1. CuBa₂O₃ in Immm, Se atom occupying an O lattice site (Se_O) (next to 1 Cu), 1 of 15 replaced: r2SCAN electronic density of states near the Fermi level (within about 0.4 eV) 0.124 states/eV per atom
2. CaZn2 in P63/mmc: HSE06 electronic density of states near the Fermi level (within about 0.4 eV) 0.368 states/eV per atom
3. Cu₃Sc₃SiGe₂ in P31m, Au atom occupying a Cu lattice site (Au_Cu), 1 of 9 replaced: HSE06 electronic density of states near the Fermi level (within about 0.4 eV) 0.131 states/eV per atom
4. AlCo₄Y in P6̄m2: WC electronic density of states near the Fermi level (within about 0.4 eV) 1.131 states/eV per atom, DOS spin polarization near EF -55.84 %, largest atomic spin magnetic moment 1.355 Bohr magnetons; vs experimental value: AlCo4Y (alloy, P6/mmm): ordered moment = 1 μB (for Co, 2 K, powder neutron diffraction)
5. CuRh₂Ge in Fm3̄m: HSE06 electronic density of states near the Fermi level (within about 0.4 eV) 0.264 states/eV per atom
6. romarchite (SnO), P atom occupying a Sn lattice site (P_Sn), 1 of 16 replaced: r2SCAN+rVV10 electronic density of states near the Fermi level (within about 0.4 eV) 0.081 states/eV per atom
7. TiNbCSn in P3̄m1: LDA electronic density of states near the Fermi level (within about 0.4 eV) 0.517 states/eV per atom
8. GaIr₂YCa in C2: r2SCAN electronic density of states near the Fermi level (within about 0.4 eV) 0.473 states/eV per atom
9. Pt₃W in Pmmn, neutral W-on-Pt antisite defect (W_Pt) (site 2 of 2), supercell size: 32 atoms: HSE06 electronic density of states near the Fermi level (within about 0.4 eV) 0.447 states/eV per atom
10. HfSc₂N₃ in P3̄m1, neutral Sc vacancy (V_Sc), supercell size: 24 atoms: HISS electronic density of states near the Fermi level (within about 0.4 eV) 0.092 states/eV per atom
11. Mo₂W₂Si₆GeC₉ in Pm, near configuration: PBEsol electronic density of states near the Fermi level (within about 0.4 eV) 0.376 states/eV per atom
12. NiPtMoV in Pmmm: r2SCAN electronic density of states near the Fermi level (within about 0.4 eV) 0.825 states/eV per atom
13. Hf₃CaN in R3̄m: rMS-RPBEl electronic density of states near the Fermi level (within about 0.4 eV) 0.760 states/eV per atom
14. Al₇La₂Mg in P4̄m2: r2SCAN electronic density of states near the Fermi level (within about 0.4 eV) 0.440 states/eV per atom
15. SrPd4Al8 in C2/m: PBEsol electronic density of states near the Fermi level (within about 0.4 eV) 0.293 states/eV per atom
16. trigonal BaSi₂ in P3̄m1, neutral interstitial Ni (Niᵢ), supercell size: 54 atoms: HISS electronic density of states near the Fermi level (within about 0.4 eV) 0.195 states/eV per atom
17. Pd₃MgCa₂Sb₄ in P4̄m2, neutral Ca interstitial (Caᵢ), supercell size: 30 atoms: PBEsol electronic density of states near the Fermi level (within about 0.4 eV) 0.329 states/eV per atom
18. AlPtLa in Pnma, Ir atom occupying a Pt lattice site (Ir_Pt), 1 of 8 replaced: r2SCAN electronic density of states near the Fermi level (within about 0.4 eV) 0.451 states/eV per atom
19. Zn₃Ti₃N in Fd3̄m, Mg atom occupying a Zn lattice site (Mg_Zn) (6-fold site), 1 of 12 replaced: r2SCAN+rVV10 electronic density of states near the Fermi level (within about 0.4 eV) 0.692 states/eV per atom
20. In₂BaSb in P4mm, neutral In vacancy (V_In), supercell size: 32 atoms: BEEF-vdW electronic density of states near the Fermi level (within about 0.4 eV) 0.286 states/eV per atom
21. Bi2Te3-type In2Te3 in R-3m, Hg substituting for In, 1 in 14: HSE06+D3(BJ) electronic density of states near the Fermi level (within about 0.4 eV) 0.226 states/eV per atom
22. ordered Sn₀.₁₂₅Ge₀.₈₇₅ in Pm: GFN1-xTB (tight binding) electronic density of states near the Fermi level (within about 0.4 eV) 0.092 states/eV per atom
23. CoPt4 in I4/mmm, neutral Pt vacancy (next to 12 Pt), 25-atom cell: LDA electronic density of states near the Fermi level (within about 0.4 eV) 1.327 states/eV per atom, DOS spin polarization near EF -18.85 %, total spin magnetic moment of the cell 13.46 Bohr magnetons, largest atomic spin magnetic moment 1.892 Bohr magnetons
24. Ag₂Au in Fddd: HSE06 electronic density of states near the Fermi level (within about 0.4 eV) 0.243 states/eV per atom